Calculated properties

We ran optPBE-vdW on TaNiGa (space group I4mm, tetragonal) and found that its volume is 14.4 Å³ per atom.
When Hf2MoRu (space group P4/mmm) is calculated with HISS, the calculated band gap is 0.00 eV.
When LiHfCu4 (space group F-43m, cubic) is calculated with BLYP, the volume is 14.5 Å³ per atom.
Experiment gives unstrained CuInS2 (I-42d) a volume of 21.20 Å³/atom (diffraction). When CuAu-ordered copper indium sulfide (under biaxial strain of +1% in the (001) plane) is calculated with WC, the volume is 20.9 Å³ per atom.
When Mg2CdSe2Te (space group Cmc21, orthorhombic) is calculated with DFT-PBEsol, the volume is 28.8 Å³ per atom.
When NaAgAl2S2Te2 (space group C2, monoclinic) is calculated with DFT (r2SCAN), the mean electronic relative permittivity is 5.515 and the long-wavelength refractive index (mean over directions) is 2.348.
We ran DFT (r2SCAN) on BaAgAl (space group P4/nmm, tetragonal) and found that its density of states within about 0.2 eV of the Fermi level is 0.901 states/eV per atom, its Drude plasma energy (mean over directions) is 3.514 eV, its Drude plasma energy (in the basal plane) is 4.142 eV, its Drude plasma energy (along c) is 1.650 eV, its resistivity times mean free path, ρλ (mean over directions) is 16.89 10⁻¹⁶ Ω m² and its resistivity times mean free path, ρλ (in the basal plane) is 12.25 10⁻¹⁶ Ω m².
When BaCa (space group Fd-3m) is calculated with DFT (r2SCAN), the density is 2.835 g/cm³, the mean distance to the nearest neighbour is 4.071 Å, the lattice constant a is 9.403 Å and the mean distance from the Ca site to its 8 nearest neighbours is 4.071 Å.
We ran PBEsol+D3(BJ) on AgCaSbO4 (space group I-4, tetragonal) and found that its mean electron effective mass is 0.47 electron masses.
We ran vdW-DF2 on NiIr7 (space group Fm-3m, cubic) and found that its density of states within about 0.2 eV of the Fermi level is 1.206 states/eV per atom, its spin polarisation near the Fermi level is 0.13 % and its largest spin moment on one atom is 0.706 μB.
We ran r2SCAN+rVV10 on Zn2Hg2SeS2Te (space group Pm) (remark: doubtful: it includes the strain energy of another functional's geometry) and found that its formation energy is -0.45 eV per atom.
We ran PET-OMat-S (machine-learned potential) on ordered Ga0.5Al0.5P0.25As0.75 (space group Fmm2, orthorhombic) (under biaxial strain of +1.5% in the (001) plane) and found that its energy relative to the unstrained cell is 3.563 meV/atom and its mean in-plane stress, positive in tension is 1.604 GPa.
We ran DFT (LDA) on ordered Ba0.5Ca0.5Si2 (space group P-3m1, trigonal) and found that its density of states within about 0.2 eV of the Fermi level is 0.287 states/eV per atom.
When V2CuC (space group R3m, rhombohedral) is calculated with DFT-PBEsol, the formation energy is -0.25 eV per atom.
When ordered Sc0.25In0.75N (space group P-43m, cubic) is calculated with DFT (r2SCAN), the formation energy is -0.52 eV per atom.
When MgRhZn (space group I4mm, tetragonal) is calculated with hybrid DFT (HSE06), the calculated band gap is 0.00 eV.